Simulation summary

Calculations on Ba2LaFe3O9 [P-3m1] with r2SCAN meta-GGA yield a magnetization M of 0.0 Bohr magnetons per atom.
With r²SCAN+U, we obtain for orthorhombic LaTiO3 [Pnma] a magnetization M of 0.0 Bohr magnetons per atom. In experiments on LaTiO3 (phase not stated), the saturation moment per atom is 0.0014 μB (polycrystal, 4.2 K, weak ferromagnet, approximate value).
Calculations on hexagonal SrCoO<sub>3</sub> with r²SCAN+U (remark: the magnetic order is undecided) yield a magnetization M of 0.2 Bohr magnetons per atom. When SrCoO3 (cubic perovskite, Pm-3m) is measured, the saturation moment per atom is 0.5 μB.
Calculations on K1 Ni1 O4 Sn1 [P2/c] with r2SCAN meta-GGA yield a magnetization M of 0.0 Bohr magnetons per atom.